Calculated properties

Formula & Symmetry & Case & Method & Remark & Result & experimental value \\
\hline
zinc-blende gallium(III) nitride & - & - & DFT (PBEsol) & - & polycrystalline Poisson's ratio ν (Hill average) 0.261; empirical-model Hv 16.14 GPa; longitudinal sound speed in the polycrystalline material 7.355 km s⁻¹; v$_{t}$ (polycrystal) 4.180 km s⁻¹; elastic-constant Debye temperature T$_{D}$ 615.4 K & Knoop hardness = 1830 kgf/mm² (zincblende); GaN (P63mc): Poisson's ratio = 0.23 (biaxial strain, survey of literature data, x-ray lattice strain), longitudinal speed of sound = 7.799 km/s (single crystal, average of measured single-crystal elastic constants), transverse speed of sound = 4.44 km/s (from the single-crystal elastic constants); GaN (wurtzite, P63mc): Debye temperature = 600 K \\
hexagonal CaCuP & P6$_{3}$/mmc & - & DFT (r2SCAN) & - & mean density of states in a window of roughly ±0.2 eV centred on E$_{F}$ 0.106 states/eV per atom & - \\
half-Heusler ScNiBi & - & - & DFT (r2SCAN) & - & polycrystalline Poisson's ratio ν (Hill average) 0.246; longitudinal sound speed in the polycrystalline material 4.550 km s⁻¹; v$_{t}$ (polycrystal) 2.640 km s⁻¹; elastic-constant Debye temperature T$_{D}$ 321.0 K & - \\
trigonal W$_{2}$Mo$_{2}$S$_{7}$Se & P3m1 & at 0.5 GPa & GFN1-xTB (tight binding) & doubtful: it relaxed to a cell whose proportions differ from the given one's by over 8% & theoretical bandgap 0.70 eV & - \\